DFT results

PBEsol predicts that LaCoSi (space group P4/nmm, No. 129) has a crystallographic density Dx of 6.545 g/cm³, a mean nearest-neighbour distance of 2.540 Å, a lattice parameter a of 3.999 Å, a cell length c of 7.167 Å and a mean distance d_avg of the 8 nearest atoms from the La site of 3.022 Å. In experiments on it, a = 4.083, c = 7.194 Å.
r²SCAN predicts that CoCu7 (space group P-6m2, No. 187) has an E_form of 0.29 eV atom⁻¹.
PET-OMat-S (machine-learned potential) predicts that Mn2SiGe (space group P2_1, No. 4) (remark: without LO-TO splitting) has a top zone-centre optical mode of 403 cm-1.
optB86b-vdW gives W2TiO6 (space group P-6m2) (remark: doubtful: it includes the strain energy of another functional's geometry) an E_form of -2.28 eV atom⁻¹.
HSE06+D3 predicts that C10H4O2S4 (space group P-1, No. 2) (remark: doubtful) has an electron effective mass m* of 2.73 m0.
vdW-DF-cx predicts that CdAg4As2 (space group R-3m, No. 166) (remark: doubtful: it includes the strain energy of another functional's geometry) has an E_form of 0.09 eV atom⁻¹.
PET-OMat-S (machine-learned potential) predicts that HfRhIn5 (space group P4/mmm, No. 123) has an elastic modulus C44 of 32.94 GPa, a ν_VRH of 0.340, a longitudinal sound velocity vl (polycrystalline) of 3.598 km s⁻¹, a polycrystalline shear wave velocity of 1.772 km s⁻¹ and a Debye temperature derived from elastic moduli of 210.9 K.
r²SCAN predicts that LiFe2B2 (space group I4/mmm, No. 139) has a magnetic moment of 0.00 Bohr magnetons per atom.
rVV10 predicts that Nb2ReS4Se2 (space group P3m1, No. 156) (remark: doubtful) has a spin polarization P close to the Fermi level of 1.54 %.
r²SCAN gives ScTiCoZn (space group P4mm, No. 99) (fixed ScZrCoZn cell) a DOS within ~0.2 eV of EF of 0.660 states/eV per atom, an average Fermi velocity of 2.863 10⁵ m/s, a spin polarization P close to the Fermi level of 4.12 % and a maximum local spin moment of 1.617 Bohr magnetons.
rev-vdW-DF2 gives GeI2 (germanium(II) iodide) (space group P6_3mc, No. 186) (fixed GeAt2 cell) an electron effective mass m* of 0.30 m0.
MS-PBEl gives AlPO2Se2 (space group P1, No. 1) an electron effective mass m* of 0.87 m0.
r²SCAN+D3(BJ) gives C2H8FN4O4P (space group Cc, No. 9) a V/N of 9.1 Å^3/atom. Experimentally, it has a volume of 9.40 Å³/atom (120 K, diffraction).
LDA predicts that an atomically thin sheet of SnS2 (tin(IV) sulfide) has an ionization energy of 6.91 eV.
optB88-vdW predicts that TaTe2 (tantalum(IV) telluride) (space group Pa-3, No. 205) has a V/N of 27.3 Å^3/atom. When TaTe2 (C2/m) is measured, the volume is 26.32 Å³/atom (diffraction).
r²SCAN predicts that BaPdGa6 (space group P4/mmm, No. 123) ((001)-plane biaxial strain: +2%) has a lattice parameter a of 4.565 Å, a cell length c of 7.963 Å, a crystallographic density Dx of 6.627 g/cm³, a mean nearest-neighbour distance of 2.715 Å, a minimum distance from Ga to its nearest neighbors of 2.570 Å and a longest Ga–X distance (X = first-shell neighbor) of 2.671 Å.
r²SCAN gives Ba2SnTe3 (space group C2/c, No. 15) (remark: doubtful) a hole effective mass mh* harmonically averaged over directions of 1.311 m0.
PBEsol predicts that RuSi2 (space group P4/mmm, No. 123) has a V/N of 14.2 Å^3/atom.
PBEsol gives PdRu (space group P-3m1, No. 164) an elastic modulus C33 of 428.1 GPa, an elastic modulus C44 of 60.57 GPa, a ν_VRH of 0.338, a longitudinal sound velocity vl (polycrystalline) of 5.596 km s⁻¹, a polycrystalline shear wave velocity of 2.770 km s⁻¹ and a Debye temperature derived from elastic moduli of 384.6 K.
PBEsol+D3(BJ) predicts that KNaSrCaI6 (space group R3, No. 146) has a calculated band gap of 4.03 eV.
vdW-DF3-opt1 gives ScHfZr2N4 (space group P2/m, No. 10) a DOS within ~0.2 eV of EF of 0.276 states/eV per atom.
PBEsol gives GeSb2Se2Te2 (space group R-3m, No. 166) an E_form of -0.02 eV atom⁻¹.
HSE06 gives AgMnF3 (space group Pm-3m) (remark: doubtful: it includes the strain energy of another functional's geometry) an E_form of -2.13 eV atom⁻¹.
DD-r²SCANH gives Cs2LiGaF6 (space group Fm-3m, No. 225) a calculated direct gap Eg,dir of 11.38 eV.